1. Mn6Fe3Co2Ni (Cm), Cm order with 33% unlike pairs: r2SCAN density 9.190 g/cm³, mean distance to the nearest neighbour 2.381 Å, lattice constant a 8.904 Å, lattice constant b 7.302 Å, lattice constant c 8.534 Å, β of the conventional cell 118.6 °
2. Ag2Bi2ZrO4Se2 (I4/mmm), -1.5% biaxial strain in the (001) plane: PET-OMAD-S (machine-learned potential) volume 15.9 Å³/atom
3. orthorhombic Al6Ni5 (Immm): PBEsol volume 12.5 Å³/atom
4. tetragonal PdNiBaP4 (I-4m2), -1% [100] uniaxial strain: HSE06 calculated band gap 0.00 eV
5. trigonal SbS (P-3m1): r2SCAN+D3(BJ) (remark: doubtful) lattice constant c 22.66 Å
6. C15 Ni2Sc, -1% [001] uniaxial strain: r2SCAN-L density of states within about 0.2 eV of the Fermi level 0.722 states/eV per atom
7. trigonal W2ZrO8 (P-3m1): HSE06+D3 calculated smallest direct gap 5.113 eV, hole mass (harmonic mean over directions) 3.852 m_e [expt.: W2ZrO8 (P213): band gap 4.0 eV]
8. monoclinic Al3InN3As (Cm), at the lattice parameters of InAl3N3P: r2SCAN bulk modulus 106 GPa
9. rhombohedral InCaAsSe (R3m): PBEsol elastic constant C11 62.01 GPa, elastic constant C12 31.92 GPa, elastic constant C13 28.96 GPa, elastic constant C33 74.39 GPa, elastic constant C44 -2.41 GPa
10. Ti8AsP3Sb4 (I4/mmm): HSE06 density of states within about 0.4 eV of the Fermi level 0.366 states/eV per atom
11. cubic HgSr2Ge (Fm-3m): PBEsol+D3 calculated band gap 0.00 eV
12. rhombohedral TlInCl6 (R-3): SOGGA11 calculated smallest direct gap 1.357 eV